First-principles data

Q: What does HSE give for BaSrPbF6 [Imm2] (-2% uniaxial strain along [100])?
A: The calculated E_g (direct) is 6.782 eV, the strain energy is 1.785 meV per atom and the σ_uniaxial (tensile > 0) is -1.421 GPa.

Q: What does r2SCAN+SOC give for trigonal RaMgAsH [P3m1, No. 156]?
A: The calculated E_g (direct) is 2.538 eV.

Task: estimate the evGW0@r2SCAN result for Be2STe [I-42d].
Answer: calculated E_g (direct) 3.527 eV

Task: estimate the rVV10 result for C4H6Cl10Si4 [P-1].
Answer: calculated E_g (direct) 4.869 eV

Task: estimate the HSE result for monoclinic Cu2SiSe3 [P2_1/c, No. 14] ((001) plane strained biaxially by -0.75%).
Answer: calculated E_g (direct) 2.022 eV

Q: What does HSE06+D3 give for rhombohedral N [R-3c, No. 167] (pressure: 1 GPa)?
A: The calculated E_g (direct) is 9.203 eV.
In the lab, N2 (Pa-3) shows an optical gap of 8.5 eV (film, 6 K, VUV absorption).

Task: estimate the DSH result for tetragonal Zr2N2O [I4/mmm, No. 139].
Answer: calculated E_g (direct) 3.710 eV

Q: What does HSE give for B20 FeSi?
A: The calculated E_g (direct) is 1.516 eV, the Hill shear modulus is 185.9 GPa, the aggregate Young's modulus Y (VRH) is 449.6 GPa, the c11 is 481.0 GPa, the c12 is 146.4 GPa and the c44 is 199.4 GPa.
As measured, FeSi (P213) has a smallest direct gap of 0.08 eV (single crystal, 4.2 K, infrared reflectivity and THz spectroscopy), a shear modulus of 116.5 GPa (ultrasonic interferometry with synchrotron X-rays), a Young's modulus of 310 GPa, a C11 of 316.7 GPa (single crystal, 300 K), a C12 of 112.9 GPa (single crystal, 292.8 K, ultrasonic pulse-echo) and a C44 of 125.2 GPa (single crystal, 300 K).

Task: estimate the HSE result for MgV2O6 [C2/m].
Answer: calculated E_g (direct) 4.290 eV and median optical transition energy E_med 7.589 eV

Task: estimate the r²SCAN result for trigonal Ca2AlGaSn2H2 [P3m1, No. 156].
Answer: calculated E_g (direct) 1.248 eV

Q: What does HSE give for monoclinic Ta2O5 [C2/m, No. 12] ([001] axis strained uniaxially by +1.6%)?
A: The calculated E_g (direct) is 4.909 eV, the hole effective mass m_h* harmonically averaged over directions is 1.259 m0, the strain energy is -0.018 meV per atom and the σ_uniaxial (tensile > 0) is 0.172 GPa.
When unstrained Ta2O5 (Amm2) is measured, the band gap is 4.0 eV (powder, diffuse reflectance).

Q: What does HSE give for trigonal In2Al4P3Sb3 [P3m1, No. 156] ((0001) plane strained biaxially by -1%)?
A: The calculated E_g (direct) is 0.289 eV.